According to r²SCAN+rVV10, wulfenite (PbMoO4) [I41/a] (remark: without LO-TO splitting) has a highest zone-center phonon frequency of 885 cm-1. Measurements on it find a highest zone-centre phonon of 876 cm⁻¹ (tetragonal wulfenite, powder, Raman spectroscopy).
At the AM05 level, rock salt ClLi [No. 225] (remark: without LO-TO splitting) shows a highest zone-center phonon frequency of 182 cm-1. As measured, ClLi (Fm-3m) has a highest zone-centre phonon of 201 cm⁻¹ (film, far-infrared transmission).
At the BEEF-vdW level, spinel LiO4Ti2 [No. 227] (remark: without LO-TO splitting) shows a highest zone-center phonon frequency of 616 cm-1. In the lab, LiO4Ti2 (Fd-3m) shows a highest zone-centre phonon of 625 cm⁻¹ (at 294 K, by Raman scattering, on a single-crystalline film).
According to r²SCANh, zinc-blende InP [F-43m] (remark: without LO-TO splitting) has a highest zone-center phonon frequency of 300 cm-1. In the lab, InP (F-43m) shows a highest zone-centre phonon of 306.9 cm⁻¹ (zinc blende (B3), confocal micro-Raman).
At the PBE0 level, cubic AgBiBr6Cs2 [No. 225] (remark: without LO-TO splitting) shows a highest zone-center phonon frequency of 173 cm-1. Measurements on AgBiBr6Cs2 (Fm-3m) find a highest zone-centre phonon of 177 cm⁻¹ (by Raman spectroscopy, on a single crystal).
At the PET-OMat, harmonic, on a structure that the potential relaxed and DFT didn't level, orthorhombic KO10V4 [No. 63] (remark: without LO-TO splitting) shows a highest zone-center phonon frequency of 1028 cm-1.
At the rev-vdW-DF2 level, monoclinic IrNa2O3 [No. 12] (remark: without LO-TO splitting) shows a highest zone-center phonon frequency of 530 cm-1.
According to BLYP, gahnite (Al2O4Zn) (remark: without LO-TO splitting) has a highest zone-center phonon frequency of 730 cm-1. Experimentally, it has a highest zone-centre phonon of 758 cm⁻¹ (single crystal, Raman).
According to PBEsol, harmonic, on the crystal relaxed again in that, ZnCr2O4 [Fd-3m] (remark: without LO-TO splitting) has a highest zone-center phonon frequency of 668 cm-1. Measurements on it find a highest zone-centre phonon of 684 cm⁻¹ (cubic normal spinel, powder, 300 K, Raman).
At the SCAN level, rutile O2Ru (remark: without LO-TO splitting) shows a highest zone-center phonon frequency of 721 cm-1. Measurements on O2Ru (P42/mnm) find a highest zone-centre phonon of 715 cm⁻¹ (rutile, B2g, highest of Raman-active modes only, Raman scattering).
According to r2SCAN, orthorhombic K2O4S [No. 62] (remark: without LO-TO splitting) has a highest zone-center phonon frequency of 1164 cm-1. In experiments on it, the highest zone-centre phonon is 1146 cm⁻¹ (powder, Raman).
According to BEEF-vdW, orthorhombic Cs2O4S [No. 62] (remark: without LO-TO splitting) has a highest zone-center phonon frequency of 1082 cm-1.
At the vdW-DF2 level, Bi2MnTe4 [R-3m] (remark: without LO-TO splitting) shows a highest zone-center phonon frequency of 131 cm-1.
According to SCAN, hcp Mg (remark: without LO-TO splitting) has a highest zone-center phonon frequency of 241 cm-1. In the lab, it shows a highest zone-centre phonon of 7.23 THz (hcp, 290 K, Γ3+ mode, from force-constant fit to measured phonon data).
At the PBE0 level, sphalerite SeZn (remark: without LO-TO splitting) shows a highest zone-center phonon frequency of 203 cm-1. In the lab, it shows a highest zone-centre phonon of 205 cm⁻¹ (zinc blende, powder, 300 K, Raman scattering).
According to optB88-vdW, wittichenite (BiCu3S3) (remark: without LO-TO splitting) has a highest zone-center phonon frequency of 335 cm-1. When BiCu3S3 (P212121) is measured, the highest zone-centre phonon is 331 cm⁻¹ (film, Raman).
At the PBE+U level, layered CoLiO2 [No. 166] (remark: without LO-TO splitting) shows a highest zone-center phonon frequency of 580 cm-1. As measured, CoLiO2 (R-3m) has a highest zone-centre phonon of 595 cm⁻¹ (rhombohedral layered, Raman spectroscopy).
At the r²SCAN-L level, BN [F-43m] (remark: without LO-TO splitting) shows a highest zone-center phonon frequency of 1018 cm-1. Experiment gives it a highest zone-centre phonon of 1056 cm⁻¹ (zinc blende (cubic), Raman scattering).
At the MS2 level, rhombohedral Bi2Te3 [No. 166] (remark: without LO-TO splitting) shows a highest zone-center phonon frequency of 142 cm-1. Experiment gives it a highest zone-centre phonon of 134 cm⁻¹ (tetradymite, Raman spectroscopy).
According to MS2, B2 BrCs (remark: without LO-TO splitting) has a highest zone-center phonon frequency of 66 cm-1. In experiments on it, the highest zone-centre phonon is 76.39 cm⁻¹ (measured phonon dispersion).
At the B3LYP level, zinc blende ClCu (remark: without LO-TO splitting) shows a highest zone-center phonon frequency of 124 cm-1. Experiment gives it a highest zone-centre phonon of 166 cm⁻¹ (4.2 K, inelastic neutron scattering).
According to vdW-DF2, delafossite CuFeO2 (remark: without LO-TO splitting) has a highest zone-center phonon frequency of 587 cm-1. In the lab, it shows a highest zone-centre phonon of 692.3 cm⁻¹ (rhombohedral delafossite, single crystal, Raman spectroscopy).
At the revTPSS level, rutile F2Mg [No. 136] (remark: without LO-TO splitting) shows a highest zone-center phonon frequency of 501 cm-1. Measurements on it find a highest zone-centre phonon of 515 cm⁻¹ (polarized Raman scattering at room temperature).
According to PBEsol, stannite-type CoCu2S4Sn (remark: without LO-TO splitting) has a highest zone-center phonon frequency of 335 cm-1.